We ran r2SCAN+U linear response, Monte Carlo on Ca3Co3Fe2O12 in Ia-3d (transition: Curie) and found that its Curie temperature from linear-response exchange parameters is 770 K. We ran r²SCAN on NaZnGa in Imma and found that its volume per atom is 18.7 Å3/atom. We ran r2SCAN+rVV10 on cubic Ca₃Tl intermetallic in Fm3̄m and found that its net magnetization is 0.00 μB/atom. We ran r2SCAN+U on monoclinic manganese tungsten chloride (MnWCl₅) in P2 and found that its maximum on-site magnetic moment is 4.39 μB and its Js is 0.00 T. When monoclinic strontium calcium nitride (SrCa₂N₂) in C2/m is calculated with r²SCAN, the formation energy from the elements is -0.83 eV/atom. When monoclinic lithium lutetium tungsten oxide (LiLuW₂O₈) in C2/c is calculated with HSE06, the formation energy from the elements is -2.55 eV/atom. When rhombohedral Cl1 Li4 N1 in R3̄m is calculated with r²SCAN, the D_calc is 1.71 g/cm³, the ΔE vs. competing phases is -7 meV/atom and the cohesive energy per atom is 3.07 eV/atom. When rhombohedral sodium uranium oxide (NaU₃O₈) in R3̄ is calculated with r2SCAN+U, the maximum on-site magnetic moment is 0.87 μB, the Js is 0.23 T and the magnetic energy difference ΔE = E_other − EFM (lowest-energy other order) is 5 meV per magnetic atom. When monoclinic ordered K₀.₅Na₀.₅NbO₃ in Pm is calculated with r²SCAN, the net magnetization is 0.00 μB/atom. When cubic O3 Sb2 in Fd3̄m is calculated with HSE06, the theoretical direct band gap is 4.50 eV and the theoretical Eg^SOC is 4.22 eV. In the lab, O3 Sb2 (Fd-3m) shows an optical gap of 4.0 eV (roughly, for indirect transitions, at an unstated temperature, by optical measurements). In the lab, O3 Sb2 (orthorhombic, Pccn) shows an optical gap of 3.3 eV. We ran GGA-PBE on tetragonal calcium iron silicide (CaFeSi) in P4/nmm and found that its formation energy from the elements is -0.41 eV/atom. When Zintl phase NaTl is calculated with r²SCAN, the formation energy from the elements is -0.17 eV/atom. Experiment gives it a formation enthalpy of -33.08 kJ/mol (298 K). When orthorhombic thallium silver telluride (TlAgTe) in Pnma is calculated with r2SCAN+rVV10, the formation energy from the elements is -0.24 eV/atom. Experimentally, TlAgTe (Pnma) has a formation enthalpy of -62.8 kJ/mol (298 K, EMF). When Cs2CuTaS4 in Fddd is calculated with r2SCAN+rVV10, the D_calc is 4.40 g/cm³ and the cohesive energy per atom is 4.61 eV/atom. When hexagonal lead manganese technetium oxide (Pb₂MnTcO₆) in P6₃mc is calculated with r2SCAN+rVV10, the formation energy from the elements is -1.64 eV/atom. We ran HSE06 on orthorhombic Br2 I1 Mg1 Tl1 in Pnma and found that its theoretical E_gap is 3.51 eV.